[DFT (PBEsol)] monoclinic Ga3Al2N2Sb3 (space group Cm, #8): E_f = 0.0 eV atom⁻¹
[HSE06 hybrid DFT] Pd4S (space group P-421c) (remark: doubtful: it includes the strain energy of another functional's geometry): E_f = -0.3 eV atom⁻¹ [experimental value: formation enthalpy = -68 kJ/mol (298 K, thermochemical tables)]
[MS0] tetragonal In4GaAs5 (space group I-4, #82) (remark: doubtful: it includes the strain energy of another functional's geometry): E_f = -0.3 eV atom⁻¹
[DFT (PBEsol)] rhombohedral Ca4Pt4SiGe3 (space group R3, #146): E_f = -0.9 eV atom⁻¹
[PET-OMat-S (machine-learned potential)] trigonal Ru4Rh3Co5 (space group P3m1, #156): E_f = 0.1 eV atom⁻¹
[r2SCAN meta-GGA] trigonal TaV3Ga2C2 (space group P3m1, #156): E_f = -0.6 eV atom⁻¹
[HSE06 hybrid DFT] scheelite HfGeO4: E_f = -2.7 eV atom⁻¹
[DFT (PBEsol)] PdZn8 (space group I4/mmm): E_f = -0.1 eV atom⁻¹
[r2SCAN meta-GGA] monoclinic PdRhRu12 (space group P2/m, #10): E_f = 0.1 eV atom⁻¹
[DFT (PBEsol)] rhombohedral Sc4IrCu2Zn (space group R-3m, #166): E_f = -0.5 eV atom⁻¹
[r2SCAN meta-GGA] RbYTl2I6 (space group R3): E_f = -1.4 eV atom⁻¹
[MACE-MPA-0 (machine-learned potential)] Hf2AlC MAX phase (space group P63/mmc): E_f = -0.7 eV atom⁻¹
[DFT (PBEsol)] tetragonal CaAu2GaAl (space group P4/nmm, #129): E_f = -0.6 eV atom⁻¹
[DFT (PBEsol)] orthorhombic U4Co3PtSn2 (space group Amm2, #38): E_f = -0.2 eV atom⁻¹
[HSE06+D3(BJ)] Ta3Te5Se (space group Cm): E_f = -0.6 eV atom⁻¹
[DFT (PBEsol)] rhombohedral Ru2Te3 (space group R-3, #148): E_f = -0.1 eV atom⁻¹
[r2SCAN meta-GGA] monoclinic Rh4CuNiAl6 (space group C2/m, #12): E_f = -0.9 eV atom⁻¹
[DFT-LDA] tetragonal YCu4Al2 (space group I4/mmm, #139) (remark: doubtful: it includes the strain energy of another functional's geometry): E_f = -0.4 eV atom⁻¹
[MACE-MPA-0 (machine-learned potential)] tetragonal MnCo3Ni4Al8 (space group I4/mmm, #139): E_f = -0.6 eV atom⁻¹
[r2SCAN meta-GGA] SrCa3Ru2Ga2 (space group Cm): E_f = -0.2 eV atom⁻¹
[DFT-LDA] V3Al2C (space group P4132) (remark: doubtful: it includes the strain energy of another functional's geometry): E_f = -0.4 eV atom⁻¹
[HSE06 hybrid DFT] orthorhombic SrCuMnSe3 (space group Cmcm, #63) (remark: doubtful: it includes the strain energy of another functional's geometry): E_f = -1.1 eV atom⁻¹
[r2SCAN+SOC] orthorhombic CuAu3Ag2In4Sn2 (space group Fmm2, #42) (remark: doubtful: it includes the strain energy of another functional's geometry): E_f = -0.1 eV atom⁻¹
[MACE-MPA-0 (machine-learned potential)] orthorhombic TiWGe4 (space group F222, #22): E_f = -0.2 eV atom⁻¹